PBEsol on HSE06 bands + SOC run on GaAlP2 (space group R3m), at 3 GPa finished: μn (directional avg., T = 300 K) = 359.0 cm² V⁻¹ s⁻¹, electron mobility in the ab plane at 300 K = 336.1 cm² V⁻¹ s⁻¹, electron mobility along the c axis at 300 K = 404.8 cm² V⁻¹ s⁻¹, one-third of the trace of the hole mobility tensor at 300 K = 166.6 cm² V⁻¹ s⁻¹, basal-plane μp at 300 K = 182.2 cm² V⁻¹ s⁻¹, μh,c (300 K) = 135.4 cm² V⁻¹ s⁻¹
PBEsol on HSE06 bands + SOC run on rhombohedral InSbO3 (space group R3m, no. 160) finished: μn (directional avg., T = 300 K) = 54.53 cm² V⁻¹ s⁻¹, electron mobility in the ab plane at 300 K = 53.94 cm² V⁻¹ s⁻¹, electron mobility along the c axis at 300 K = 55.71 cm² V⁻¹ s⁻¹
PBEsol on HSE06 bands + SOC run on orthorhombic HfSnO4 (space group Cmmm, no. 65) finished: μn (directional avg., T = 300 K) = 187.6 cm² V⁻¹ s⁻¹, mean μe in the strained plane at 300 K = 175.0 cm² V⁻¹ s⁻¹, 300 K electron mobility, perpendicular to the plane of strain = 212.7 cm² V⁻¹ s⁻¹
PBEsol on HSE06 bands + SOC run on tungstenite (tungsten disulfide) (space group P63/mmc, no. 194) finished: μn (directional avg., T = 300 K) = 213.7 cm² V⁻¹ s⁻¹, electron mobility in the ab plane at 300 K = 213.3 cm² V⁻¹ s⁻¹, electron mobility along the c axis at 300 K = 214.6 cm² V⁻¹ s⁻¹, electron mobility μe in the loading direction at T = 300 K = 213.3 cm² V⁻¹ s⁻¹, mean electron mobility transverse to the applied stress at 300 K = 213.9 cm² V⁻¹ s⁻¹, one-third of the trace of the hole mobility tensor at 300 K = 869.5 cm² V⁻¹ s⁻¹
PBEsol on HSE06 bands + SOC run on chalcopyrite magnesium silicon nitride (space group I-42d, no. 122) finished: μn (directional avg., T = 300 K) = 280.0 cm² V⁻¹ s⁻¹, electron mobility in the ab plane at 300 K = 290.7 cm² V⁻¹ s⁻¹
PBEsol on HSE06 bands + SOC run on cubic indium nitride (space group F-43m, no. 216) finished: μn (directional avg., T = 300 K) = 11290 cm² V⁻¹ s⁻¹, mean μe in the strained plane at 300 K = 11290 cm² V⁻¹ s⁻¹, 300 K electron mobility, perpendicular to the plane of strain = 11290 cm² V⁻¹ s⁻¹, one-third of the trace of the hole mobility tensor at 300 K = 96.42 cm² V⁻¹ s⁻¹, mean in-plane hole mobility at 300 K (plane of strain) = 96.42 cm² V⁻¹ s⁻¹, hole mobility μh normal to the plane of strain at 300 K = 96.42 cm² V⁻¹ s⁻¹; vs experiment: electron mobility = 220 cm²/(V s) (zincblende, 300 K); InN (wurtzite, P63mc): hole mobility = 30 cm²/(V s) (300 K)
PBEsol on HSE06 bands + SOC run on zinc-blende GaN (space group F-43m), -2% biaxial strain in the (110) plane finished: μn (directional avg., T = 300 K) = 1941 cm² V⁻¹ s⁻¹, mean μe in the strained plane at 300 K = 1847 cm² V⁻¹ s⁻¹, 300 K electron mobility, perpendicular to the plane of strain = 2130 cm² V⁻¹ s⁻¹, one-third of the trace of the hole mobility tensor at 300 K = 131.4 cm² V⁻¹ s⁻¹, mean in-plane hole mobility at 300 K (plane of strain) = 175.9 cm² V⁻¹ s⁻¹, hole mobility μh normal to the plane of strain at 300 K = 42.60 cm² V⁻¹ s⁻¹; vs experiment: unstrained GaN (zincblende, F-43m): hole mobility = 350 cm²/(V s); unstrained GaN (β, F-43m): electron mobility = 760 cm²/(V s) (300 K, Hall mobility, relatively pure samples)
PBEsol on HSE06 bands + SOC run on gamma-InSe (space group R3m) finished: μn (directional avg., T = 300 K) = 1027 cm² V⁻¹ s⁻¹, electron mobility in the ab plane at 300 K = 863.6 cm² V⁻¹ s⁻¹, electron mobility along the c axis at 300 K = 1354 cm² V⁻¹ s⁻¹, one-third of the trace of the hole mobility tensor at 300 K = 124.2 cm² V⁻¹ s⁻¹, basal-plane μp at 300 K = 40.57 cm² V⁻¹ s⁻¹, μh,c (300 K) = 291.6 cm² V⁻¹ s⁻¹; vs experiment: electron mobility = 1390 cm²/(V s) (3.2e+14 carriers per cm³, in the basal plane, 295 K, Hall mobility, Hall effect); InSe (phase not stated): hole mobility = 5 cm²/(V s)
PBEsol on HSE06 bands + SOC run on monoclinic Al2NP (space group Cm, no. 8), -2% [100] uniaxial strain finished: μn (directional avg., T = 300 K) = 499.7 cm² V⁻¹ s⁻¹, electron mobility μe in the loading direction at T = 300 K = 405.0 cm² V⁻¹ s⁻¹, mean electron mobility transverse to the applied stress at 300 K = 547.1 cm² V⁻¹ s⁻¹, one-third of the trace of the hole mobility tensor at 300 K = 95.36 cm² V⁻¹ s⁻¹, hole mobility along the stress direction at 300 K = 43.71 cm² V⁻¹ s⁻¹, average μh normal to the stress axis at 300 K = 121.2 cm² V⁻¹ s⁻¹
PBEsol on HSE06 bands + SOC run on rhombohedral InGaN2 (space group R3m, no. 160) finished: μn (directional avg., T = 300 K) = 3070 cm² V⁻¹ s⁻¹, electron mobility in the ab plane at 300 K = 3020 cm² V⁻¹ s⁻¹, electron mobility along the c axis at 300 K = 3169 cm² V⁻¹ s⁻¹, mean μe in the strained plane at 300 K = 3020 cm² V⁻¹ s⁻¹, 300 K electron mobility, perpendicular to the plane of strain = 3169 cm² V⁻¹ s⁻¹, one-third of the trace of the hole mobility tensor at 300 K = 92.40 cm² V⁻¹ s⁻¹
PBEsol on HSE06 bands + SOC run on orthorhombic tin monosulfide (space group Cmc21, no. 36), -4.5% biaxial strain parallel to (001) finished: μn (directional avg., T = 300 K) = 256.5 cm² V⁻¹ s⁻¹, mean μe in the strained plane at 300 K = 277.5 cm² V⁻¹ s⁻¹, 300 K electron mobility, perpendicular to the plane of strain = 214.6 cm² V⁻¹ s⁻¹, one-third of the trace of the hole mobility tensor at 300 K = 106.5 cm² V⁻¹ s⁻¹, mean in-plane hole mobility at 300 K (plane of strain) = 80.94 cm² V⁻¹ s⁻¹, hole mobility μh normal to the plane of strain at 300 K = 157.6 cm² V⁻¹ s⁻¹; vs experiment: SnS (Pnma): electron mobility = 92 cm²/(V s) (single crystal, 1.7e+18 carriers per cm³, 298 K, n-type, S-deficient SnS1-x (Sn:S about 1:0.96)); unstrained SnS (Pnma): hole mobility = 90 cm²/(V s) (295 K)
PBEsol on HSE06 bands + SOC run on zinc-blende SiGe (space group F-43m) finished: μn (directional avg., T = 300 K) = 943.6 cm² V⁻¹ s⁻¹, electron mobility μe in the loading direction at T = 300 K = 943.6 cm² V⁻¹ s⁻¹, mean electron mobility transverse to the applied stress at 300 K = 943.6 cm² V⁻¹ s⁻¹, one-third of the trace of the hole mobility tensor at 300 K = 1422 cm² V⁻¹ s⁻¹, hole mobility along the stress direction at 300 K = 1422 cm² V⁻¹ s⁻¹, average μh normal to the stress axis at 300 K = 1422 cm² V⁻¹ s⁻¹
PBEsol on HSE06 bands + SOC run on trigonal WSTe (space group P-3m1, no. 164), +0.8% biaxial strain parallel to (0001) finished: μn (directional avg., T = 300 K) = 91.61 cm² V⁻¹ s⁻¹, mean μe in the strained plane at 300 K = 100.8 cm² V⁻¹ s⁻¹, 300 K electron mobility, perpendicular to the plane of strain = 73.14 cm² V⁻¹ s⁻¹, one-third of the trace of the hole mobility tensor at 300 K = 151.5 cm² V⁻¹ s⁻¹, mean in-plane hole mobility at 300 K (plane of strain) = 224.8 cm² V⁻¹ s⁻¹, hole mobility μh normal to the plane of strain at 300 K = 4.842 cm² V⁻¹ s⁻¹
PBEsol on HSE06 bands + SOC run on ZnTe (space group F-43m), +1.2% uniaxial strain along [001] finished: μn (directional avg., T = 300 K) = 1229 cm² V⁻¹ s⁻¹, electron mobility μe in the loading direction at T = 300 K = 1225 cm² V⁻¹ s⁻¹, mean electron mobility transverse to the applied stress at 300 K = 1231 cm² V⁻¹ s⁻¹, one-third of the trace of the hole mobility tensor at 300 K = 151.0 cm² V⁻¹ s⁻¹, hole mobility along the stress direction at 300 K = 134.6 cm² V⁻¹ s⁻¹, average μh normal to the stress axis at 300 K = 159.2 cm² V⁻¹ s⁻¹; vs experiment: unstrained ZnTe (F-43m): electron mobility = 340 cm²/(V s) (298 K); unstrained ZnTe (zinc blende, F-43m): hole mobility = 100 cm²/(V s) (approximate)
PBEsol on HSE06 bands + SOC run on tetragonal ScAl2N3 (space group I-4m2, no. 119), +1% [001] uniaxial strain finished: μn (directional avg., T = 300 K) = 465.5 cm² V⁻¹ s⁻¹, electron mobility μe in the loading direction at T = 300 K = 435.3 cm² V⁻¹ s⁻¹, mean electron mobility transverse to the applied stress at 300 K = 480.6 cm² V⁻¹ s⁻¹, one-third of the trace of the hole mobility tensor at 300 K = 29.66 cm² V⁻¹ s⁻¹, hole mobility along the stress direction at 300 K = 34.64 cm² V⁻¹ s⁻¹, average μh normal to the stress axis at 300 K = 27.17 cm² V⁻¹ s⁻¹
PBEsol on HSE06 bands + SOC run on alpha-silver gallium oxide, external pressure of 2.5 GPa finished: μn (directional avg., T = 300 K) = 236.2 cm² V⁻¹ s⁻¹, electron mobility in the ab plane at 300 K = 182.3 cm² V⁻¹ s⁻¹, electron mobility along the c axis at 300 K = 344.0 cm² V⁻¹ s⁻¹, one-third of the trace of the hole mobility tensor at 300 K = 30.62 cm² V⁻¹ s⁻¹, basal-plane μp at 300 K = 31.13 cm² V⁻¹ s⁻¹, μh,c (300 K) = 29.60 cm² V⁻¹ s⁻¹